monoclinic SnZr2Se5Te (Cm) by rVV10 => bulk modulus 30 GPa
triclinic Ga2AlZn9 (P-1) by PET-OMat-S (machine-learned potential) (remark: doubtful: it relaxed to a cell whose proportions differ from the given one's by over 8%) => bulk modulus 47 GPa
Ca2Co2AgAuGe4 (C222) by PBEsol (remark: not the ground state) => bulk modulus 92 GPa
Fe2Co3Pd (P4mm) by SevenNet-0 (machine-learned potential) (remark: doubtful: it relaxed to a cell whose proportions differ from the given one's by over 8%) => bulk modulus 105 GPa
Ba3PCl3 (Pm-3m) by BEEF-vdW => bulk modulus 28 GPa
rhombohedral Al2GaSc2N5 (R3m) by PET-OMAD-S (machine-learned potential) => bulk modulus 222 GPa
orthorhombic CdBePo2 (Pmn21) by PBEsol => bulk modulus 41 GPa
Pt6InGe (P4/mmm) by SevenNet-0 (machine-learned potential) => bulk modulus 220 GPa
monoclinic GaAl3S4Te2 (Cm) by PET-OMAD-S (machine-learned potential) => bulk modulus 29 GPa
tetragonal ZnTiZr2 (P42/mmc) by PET-MAD-S 1.6 (machine-learned potential) => bulk modulus 93 GPa
rhombohedral GeBiTe3 (R-3) by PET-OMat-S+D3(BJ) (machine-learned potential) => bulk modulus 25 GPa
Ta2Ti2Ru (I4/mmm) by MACE-MPA-0 (machine-learned potential) => bulk modulus 146 GPa
orthorhombic SiO2 (silica) (C2221), at p = 4 GPa by r2SCAN => bulk modulus 41 GPa; vs experiment: SiO2 (rutile type, P42/mnm) at ambient pressure: bulk modulus = 306 GPa (single crystal, Brillouin scattering)
tetragonal Ga2SiSe (I-42d) by SevenNet-l3i5 (machine-learned potential) => bulk modulus 61 GPa
tetragonal NiRu2 (I4/mmm) by HSE06 => bulk modulus 277 GPa
orthorhombic Zn2Pt4ScYSr2 (C222) by PBEsol => bulk modulus 89 GPa
tetragonal PdFeScZr (I4/mmm) by PET-OMat-S (machine-learned potential) => bulk modulus 121 GPa
rhombohedral Au3Na2KSbAs (R3m) by PBEsol => bulk modulus 32 GPa
tetragonal Al4Co4Si3Ge (I4mm) by SevenNet-l3i5 (machine-learned potential) => bulk modulus 141 GPa
NbMo4Si (Amm2) by PET-OMat-S (machine-learned potential) => bulk modulus 217 GPa
monoclinic GaIn4ScN6 (C2/m) by PBEsol => bulk modulus 185 GPa
rhombohedral AgCaSeCl (R-3m) by MACE-MPA-0+D3(BJ) (machine-learned potential) => bulk modulus 38 GPa
PbZrP2O8 (P-3m1) by SevenNet-0 (machine-learned potential) => bulk modulus 72 GPa
hexagonal ZnLaMg (P-62m) by HSE06 => bulk modulus 43 GPa
FeCd2 (Cmcm) by PBEsol => bulk modulus 91 GPa
triclinic ZnSbSe2S (P-1) by MACE-MPA-0+D3(BJ) (machine-learned potential) => bulk modulus 29 GPa
trigonal Al3GaSc2P6 (P31m) by PBEsol => bulk modulus 77 GPa
Ge5C3 (Cm) by GFN1-xTB (tight binding) => bulk modulus 98 GPa
Ge2Bi2TeSe5 (Cm) by rVV10 => bulk modulus 28 GPa
orthorhombic Pt6TiHf2Sr3 (Cmmm) by PBEsol => bulk modulus 104 GPa
orthorhombic Al3Pt5 (Cmmm) by PET-OMat-S (machine-learned potential) => bulk modulus 197 GPa
monoclinic VTa3C2Si2 (Pm) by PBEsol => bulk modulus 209 GPa